DFT results

Q: What does LDA give for C14H20CuF12N2O2 in P2/c, no. 13?
A: The maximum local spin moment is 0.504 μB.

Task: estimate the LDA result for Ag2AlFeCl6I2 in P1, no. 1 (opposite spins on successive (010) layers).
Answer: maximum local spin moment 3.686 μB

Task: estimate the HSE06 result for Ca3IrO6 in Fm-3m, no. 225.
Answer: maximum local spin moment 1.743 μB

Task: estimate the GGA-PBEsol result for Ge2MnSe4 in C2/m, no. 12 (magnetic configuration: parallel).
Answer: maximum local spin moment 3.508 μB

Q: What does HSE06 give for Fe2N in P-3m1, no. 164?
A: The maximum local spin moment is 3.152 μB.
When Fe2N (Pbcn) is measured, the ordered moment is 0.06 μB (for Fe, average moment per Fe).

Q: What does LDA give for AgNiI4 in C2, no. 5?
A: The maximum local spin moment is 1.055 μB.

Task: estimate the HSE06 result for H2NiO2 in P-3m1, no. 164.
Answer: maximum local spin moment 1.732 μB
In experiments on it, the ordered moment is 2 μB (beta, brucite type, powder, for Ni, neutron diffraction).

Q: What does r2SCAN-L give for RuAg2Cu3 in P3m1, no. 156 ((0001)-plane biaxial strain: -1.2%) (remark: doubtful)?
A: The maximum local spin moment is 0.753 μB.

Task: estimate the HSE06 result for Gd2CN2O2 in P-3m1, no. 164.
Answer: maximum local spin moment 6.845 μB

Q: What does GGA-PBEsol give for Cr3GaHfSe8 in R3m, no. 160 (120-degree spin ordering)?
A: The maximum local spin moment is 2.721 μB and the magnetic energy difference ΔE vs. the FM-start calculation is 28.05 meV per Cr atom.

Q: What does HSE06 give for Fe5Ir in Amm2, no. 38 (remark: doubtful)?
A: The maximum local spin moment is 3.039 μB.

Q: What does GGA-PBEsol give for Pu2O2S in P-3m1, no. 164 (+1.6% uniaxial deformation along [0001])?
A: The maximum local spin moment is 4.201 μB, the total energy per atom referenced to zero strain is 1.898 meV/atom and the σ_uniaxial (tensile > 0) is 2.309 GPa.

Q: What does TASK give for Cr3AgO8 in C2/m?
A: The maximum local spin moment is 2.834 μB and the median optical transition energy E_med is 3.303 eV.

Task: estimate the AK13 result for CrGaB2O6 in R-3 (+0.75% uniaxial strain along [0001]).
Answer: maximum local spin moment 2.958 μB

Task: estimate the r²SCAN result for C6H18Cr2N12 in R-3, no. 148 (+0.8% uniaxial deformation along [1-100]).
Answer: maximum local spin moment 2.699 μB

Q: What does HSE06 give for HfVS2Se2 in P-3m1, no. 164?
A: The maximum local spin moment is 1.377 μB.

Task: estimate the revTPSS result for NaCrS2 in P-3m1, no. 164.
Answer: maximum local spin moment 2.954 μB
In the lab, NaCrS2 (O3-type layered, rhombohedral, R-3m) shows an ordered moment of 3 μB (for Cr, quoted experimental value).

Task: estimate the GGA-PBEsol result for BaMnO2 in P3121.
Answer: maximum local spin moment 4.056 μB

Task: estimate the v2-sregTM result for Cs2NaMnH6 in P-3m1, no. 164 ((0001)-plane biaxial strain: +3%).
Answer: maximum local spin moment 1.997 μB

Q: What does r²SCAN give for RaCrS2 in P4/nmm (spins alternating (110) planes)?
A: The maximum local spin moment is 3.369 μB and the E − E(FM start) is 96.93 meV per Cr atom.

Q: What does MS1 give for Ru2Ir9Co in P4/mmm, no. 123 (under biaxial strain of +2.4% in the (001) plane, other dimensions fixed) (remark: doubtful)?
A: The maximum local spin moment is 1.834 μB.

Q: What does HSE06 give for Gd4BiSbS4 in P4/mmm, no. 123?
A: The maximum local spin moment is 6.880 μB.

Task: estimate the GGA-PBEsol result for Rh8Co in I4/mmm (at 2 GPa) (remark: doubtful).
Answer: maximum local spin moment 1.474 μB

Q: What does r2SCAN+D3(BJ) give for C12H10CuN12 in P-1, no. 2 ((001)-plane biaxial strain: +1.5%)?
A: The maximum local spin moment is 0.679 μB, the total energy per atom referenced to zero strain is 0.345 meV/atom and the direction-averaged in-plane stress σ_ip (positive for tension) is 0.350 GPa.